Calculated properties

- ScCrS3 [R-3]: r2SCAN meta-GGA calculated bandgap 1.16 eV
- Cs4Sn5 [I4mm]: HSE06 hybrid DFT calculated bandgap 0.23 eV
- Cs2HfBi2 [Ibam]: HSE06 hybrid DFT calculated bandgap 0.64 eV
- NiZr3S6 [R-3]: r2SCAN meta-GGA calculated bandgap 0.00 eV
- BaMg4SiAs2 [R-3m]: r2SCAN+rVV10 calculated bandgap 0.77 eV
- LiI [Im-3]: HSE06 hybrid DFT calculated bandgap 5.49 eV [measured: LiI (Fm-3m): optical gap 5.94 eV (lowest exciton peak)]
- Fe2(BO3)(CO3) [R32]: r2SCAN meta-GGA calculated bandgap 0.14 eV
- ordered Na0.5Li0.5Cl [P-4m2]: r2SCAN0 calculated bandgap 7.61 eV
- IrTe6Cl3 [R-3c]: HSE06 hybrid DFT calculated bandgap 1.68 eV
- PbO [Pmmn]: optB86b-vdW calculated bandgap 1.29 eV [measured: PbO (phase not stated): band gap 2.8 eV]
- MnTe [P4/nmm]: HSE06 hybrid DFT calculated bandgap 2.63 eV [measured: MnTe (P63/mmc): band gap 1.3 eV (roughly, an indirect gap, at liquid-helium temperature, on a bulk sample)]
- KGaSe2 [I-42d]: HSE06 hybrid DFT calculated bandgap 2.73 eV
- ordered Cs0.5Rb0.5AuI3 [I-4m2]: r2SCAN+rVV10 calculated bandgap 0.49 eV
- CeScCo4 [F-43m]: DFT (PBE) calculated bandgap 0.00 eV
- Li2BaSnS4 [I-42m]: r2SCAN+rVV10 calculated bandgap 2.89 eV [measured: band gap 3.07 eV (powder)]
- Cs4InCrCl8 [I4/mmm]: r2SCAN+U calculated bandgap 0.49 eV
- VCo3B2 [P6/mmm]: r2SCAN meta-GGA calculated bandgap 0.00 eV
- PaNI [R-3m]: vdW-DF-cx calculated bandgap 0.15 eV
- pyrite-type CdO2: HSE06 hybrid DFT calculated bandgap 3.16 eV
- Ba2Pb [Fm-3m]: DFT (PBE) calculated bandgap 0.00 eV
- PdICl [P21/c]: HSE06 hybrid DFT calculated bandgap 1.92 eV
- LiGe2N3 [Cc]: r2SCAN meta-GGA calculated bandgap 2.66 eV [measured: LiGe2N3 (Cmc21): band gap 4.16 eV]
- BN [Fmm2]: HSE06 hybrid DFT calculated bandgap 4.57 eV [measured: BN (hexagonal, P63/mmc): band gap 6.4 eV (approximate)]
- KMg4Sb3 [R-3m]: HSE06 hybrid DFT calculated bandgap 1.17 eV